DFT results

DFT-r2SCAN run on MgCd2STe2 (Cm), Sb substitutional on Cd (Sb_Cd) (site 3 of 4), 1-in-12 replacement finished: net spin moment of the cell = 1 μB, largest spin moment on one atom = 0.389 μB
DFT-PBEsol run on V6MoFe (Pm-3), neutral antisite vanadium on the Fe sublattice, 32-atom supercell, referenced to the pure elements finished: formation energy = 0.84 eV
DFT-HSE06 run on Ti3MoAl2 (P-3m1) finished: density of states within about 0.2 eV of the Fermi level = 0.251 states/eV per atom
SOGGA run on Ti2NbRuAl4 (Pmmm), W substituting for Nb, 1 in 4 finished: density of states within about 0.4 eV of the Fermi level = 0.647 states/eV per atom
DFT-HSE06 run on magnesium manganese(III) oxide (Fddd), Pt substitutional on Mn (Pt_Mn), 1-in-8 replacement finished: theoretical widest gap near the Fermi level = 2.377 eV, theoretical gap between filled and empty levels = 2.377 eV, net spin moment of the cell = 3 μB, largest spin moment on one atom = 3.485 μB
LAK run on NiAs-type IrSn finished: density of states within about 0.4 eV of the Fermi level = 0.393 states/eV per atom
revTPSS run on MoIrSi (Pnma), neutral Mo-on-Ir antisite, 24-atom cell finished: density of states within about 0.4 eV of the Fermi level = 0.656 states/eV per atom
DFT (LDA) run on LaScI2Br2 (Pm) finished: density of states within about 0.4 eV of the Fermi level = 0.735 states/eV per atom
DFT-PBEsol run on Ti2ZnAl3(10-10) slab (P6_3/mmc), film thickness 4.4 Å finished: surface energy = 1.76 J/m2
vdW-DF3-opt2 run on Hf2NbGe(110) slab (P4/mmm), film thickness 4.9 Å finished: density of states within about 0.2 eV of the Fermi level = 1.441 states/eV per atom
DFT-r2SCAN run on ordered CdS0.25Se0.25Te0.5 (P-4m2), neutral antisite Te on the Se sublattice (Te_Se), 32 atoms per supercell finished: mean outward shift of the defect site's first shell of neighbours = 0.132 Å, largest shift of a host atom = 0.134 Å
optB86b-vdW run on LuScCu2O2Se2 (P4mm), neutral Lu vacancy defect (Vac_Lu), 32-atom supercell, referenced to the pure elements (remark: doubtful: it includes the strain energy of another functional's geometry) finished: formation energy = 7.44 eV
rMS-RPBEl run on PtSTe (Pm), Cl substituting for S (site 3 of 4), 1 in 16 (remark: doubtful: it includes the strain energy of another functional's geometry) finished: substitution energy = 0.19 eV
DFT-PBEsol run on hexagonal gadox (P-3m1), N substitutional on O (N_O), x_N = 8.33% finished: lattice constant a = 3.825 Å, lattice constant c = 6.594 Å, mean distance from the doped site to its 4 nearest neighbours = 2.295 Å, change in volume per atom = 0.236 %
r2SCAN+rVV10 run on NiCo2Ge2(11-20) slab (P-6m2), film thickness 7.7 Å (remark: not the ground state) finished: work function = 4.94 eV
r2SCAN+D3(BJ)-ATM run on dimagnesium silicate (I-42d), neutral O vacancy defect (Vac_O), 56-atom supercell, referenced to the pure elements finished: formation energy = 6.47 eV
DFT-HSE06 run on BaPbHfZrO6 (Cm) finished: formation energy = -3.07 eV/atom
HISS run on ZrTiCu(100) slab (P4/nmm), film thickness 6.1 Å finished: work function = 3.23 eV
DFT (LDA) run on Si4C (I4_1/amd), P substitutional on Si (P_Si) (next to 2 C), 1-in-40 replacement (remark: doubtful: it includes the strain energy of another functional's geometry) finished: substitution energy = 0.58 eV
PET-MAD-S 1.6 (machine-learned potential) run on ordered Mg0.125Hg0.125Cd0.75S0.5Se0.5 (Pm) finished: shear modulus (Hill average) = 15.01 GPa, Young's modulus (Hill average) = 41.16 GPa, highest zone-centre vibration of the computed cell = 349.8 cm⁻¹, energy of mixing from HgCd3S2Se2 and MgCd3S2Se2 in the R3m structure = 1.104 meV/atom, Poisson's ratio (Hill average) = 0.371, longitudinal speed of sound in a polycrystal = 3.755 km/s
DFT-HSE06 run on PdNiCu4(110) slab (P4/mmm), film thickness 9.4 Å (remark: doubtful) finished: density of states within about 0.2 eV of the Fermi level = 0.243 states/eV per atom
DFT-PBEsol run on Y3PSb2(100) slab (I4/mmm), film thickness 10.5 Å finished: work function = 3.95 eV
DFT-HSE06 run on Ca2IrO4 (Cmmm), neutral antisite Ir on the Ca sublattice (Ir_Ca), 28 atoms per supercell finished: density of states within about 0.4 eV of the Fermi level = 0.201 states/eV per atom
PET-OMAD-S (machine-learned potential) run on NaAlI4 (I-4) (remark: doubtful: it relaxed to a cell whose proportions differ from the given one's by over 8%) finished: volume = 45.3 Å³/atom [measured: NaAlI4 (Pnma): volume 41.29 Å³/atom (diffraction)]